{"formula": "Al1 Ga1 In1 Sb3 (100) surface", "sg": "Imm2, orthorhombic", "case": "slab thickness = 4.4 Å", "xc": "PBEsol+D3", "theoretical lowest direct bandgap [eV]": 1.019}
{"formula": "Cl1 Cs1 F1 H1 (010) surface", "sg": "Ima2, orthorhombic", "case": "slab thickness = 6.9 Å", "xc": "HSE06", "theoretical lowest direct bandgap [eV]": 6.423}
{"formula": "corundum-type In₂O₃ (0001) surface", "case": "slab thickness = 9.6 Å", "xc": "HSE06@PBE", "theoretical lowest direct bandgap [eV]": 2.989, "measured": "bulk In2O3 (cubic, Ia-3): band gap 2.8 eV"}
{"formula": "4H-PbI2", "sg": "P63mc", "case": "sheet, 3 layers", "xc": "PBE+D3(BJ)", "theoretical lowest direct bandgap [eV]": 2.348, "measured": "PbI2 (P63mc): optical gap 2.58 eV (nanostructure, 3 layers, 3 nm, 4 K, exciton photoluminescence peak wavelength)"}